Formula; Symmetry; System; Method; Remark; Volume [Å³ per atom]; measured
CaCd3O4 (calcium cadmium oxide); Pm-3m; -; r2SCAN+SOC; -; 13.2; -
ordered Ga0.6In0.4As0.8Sb0.2; Cm; -; r2SCAN+rVV10; -; 25.8; -
Ag2CS3; P21/m; -; r2SCAN+D3(BJ); -; 20.0; -
Mg2PbSiSb4; I-4; -0.8% biaxial strain in the (001) plane; r2SCAN; -; 33.0; -
CuAu-ordered silver indium selenide; -; -; r2SCAN; -; 28.0; AgInSe2 (I-42d): volume = 27.27 Å³/atom (diffraction)
Mg3VO4 (magnesium vanadium oxide); Cmmm; -; PBEsol+U; not the ground state; 9.6; -
Tl4GeBi2S; I-42m; -; HISS; -; 34.5; -
TiNi2Sn intermetallic; Fm-3m; -; PBEsol; -; 13.8; volume = 14.11 Å³/atom (diffraction)
AsSCl; P21/m; -; HSE06+D3(BJ); -; 22.6; -
Sn2GeSi9; P3m1; +1.2% uniaxial strain along [0001]; PBEsol; -; 22.4; -
ordered Ba0.5Ca0.5PAs; P-1; -; rev-vdW-DF2; -; 25.3; -
Nb2Os intermetallic; P-3m1; -; r2SCAN; -; 16.5; -
AuPdSrSiGe; C2; -; PET-OMat-S (machine-learned potential); -; 20.3; -
Y3Sb2Se; C2/m; -; HSE06; -; 27.7; -
Ca2MgY3Te3Se3; Cm; -; r2SCAN; -; 26.8; -
TiF2; R3m; -; rVV10; -; 11.8; TiF2 (Fm-3m): volume = 11.42 Å³/atom (diffraction)